DFT results

Ge5SSe3Te in I4mm, No. 107
functional: MACE-MPA-0 (machine-learned potential)
lowest zone-center optical phonon frequency (negative if imaginary): -99.38 1/cm

C8H12O4 in P-1, No. 2
functional: optB86b-vdW
remark: doubtful
harmonic average of the effective mass of holes over crystal directions: 2.554 m_e

HfZrSi4C6 in Cm
functional: r²SCAN
onset energy of strong light absorption (abs. coeff. 10/μm): 2.511 eV
reflectivity R(λ = 589 nm): 32.87 %
real part of the complex refractive index at 589 nm: 3.683
Im(ñ) at 589 nm: 0.123
real part of the complex refractive index at 193 nm: 2.002
Im(ñ) at 193 nm: 1.427

delta-AuSn
functional: HSE06
heat of formation: -0.14 eV/atom
experiment: formation enthalpy = -30.5 kJ/mol (at 273 K, by metal solution calorimetry)